Computed values

1. Sc3BN4 (Pm): RPBE hole mass (harmonic mean over directions) 1.033 m_e
2. InGaAlAs3 (Cm): PBE0@PBE calculated band gap 1.62 eV
3. HfZrSnGeO8 (Pm): DFT-PBEsol volume 11.7 Å³ per atom
4. SbAl5PAs5 (Cm): MACE-MPA-0 (machine-learned potential) lowest optical phonon at the zone centre (negative if imaginary) 37.13 cm⁻¹
5. ordered AlIn0.5Ga0.5O3 (R3), under uniaxial strain of -1.6% in the [11-20] direction: DFT-PBEsol energy relative to the unstrained cell 2.502 meV/atom, uniaxial stress, positive in tension -4.909 GPa
6. TiSnSe4 (P2/m), under biaxial strain of -3% in the (100) plane: r²SCAN+D3(BJ) calculated band gap 0.00 eV
7. cubic zirconium nitride, at 5 GPa: DFT-PBEsol density of states within about 0.2 eV of the Fermi level 0.322 states/eV per atom, mean Fermi velocity 10.46 10⁵ m/s, Drude plasma energy (mean over directions) 9.041 eV, resistivity times mean free path, ρλ (mean over directions) 6.504 10⁻¹⁶ Ω m² [observed: ZrN (Fm-3m): plasma energy 8.07 eV (film, 295 K, Drude-Lorentz fit to published optical spectra)]
8. ordered Ba0.5Ca0.5F2 (P4/mmm), constrained to the BaSrF4 lattice: DFT-PBE mean distance to the nearest neighbour 2.571 Å, mean distance from the Ca site to its 8 nearest neighbours 2.545 Å
9. Bi2Al2As3Cl3, 2D form: optB88-vdW calculated smallest direct gap 1.044 eV
10. HfTiO4 (Pmc21), -1.5% biaxial strain in the (100) plane: PET-OMAD-S (machine-learned potential) energy relative to the unstrained cell 1.395 meV/atom, mean in-plane stress, positive in tension -0.708 GPa
11. HfTi2TaSi8 (Pm), at 8 GPa: DFT-PBEsol volume 13.9 Å³ per atom
12. Nb3WSi8 (Immm), constrained to the Mo3WSi8 lattice: DFT-PBE density of states within about 0.4 eV of the Fermi level 0.274 states/eV per atom
13. CdZn2Te3 (P3m1), -2% uniaxial strain along [1-100]: DFT (LDA) mean electron effective mass 0.08 electron masses
14. LaMnCo (Imma), under biaxial strain of +1.5% in the (001) plane: DFT-PBE lattice constant a 5.481 Å, lattice constant b 5.515 Å, lattice constant c 6.974 Å, density 7.964 g/cm³, mean distance to the nearest neighbour 2.700 Å, shortest distance from La to its first shell of neighbours 2.878 Å
15. MgCd2SnO4 (P3m1): DFT-PBE density 5.476 g/cm³, mean distance to the nearest neighbour 2.154 Å, lattice constant a 3.555 Å, lattice constant c 11.96 Å, mean distance from the Sn site to its 4 nearest neighbours 2.332 Å
16. ordered Hf0.4Ti0.6O2 (R-3m): SevenNet-l3i5+D3(BJ) (machine-learned potential) volume 9.9 Å³ per atom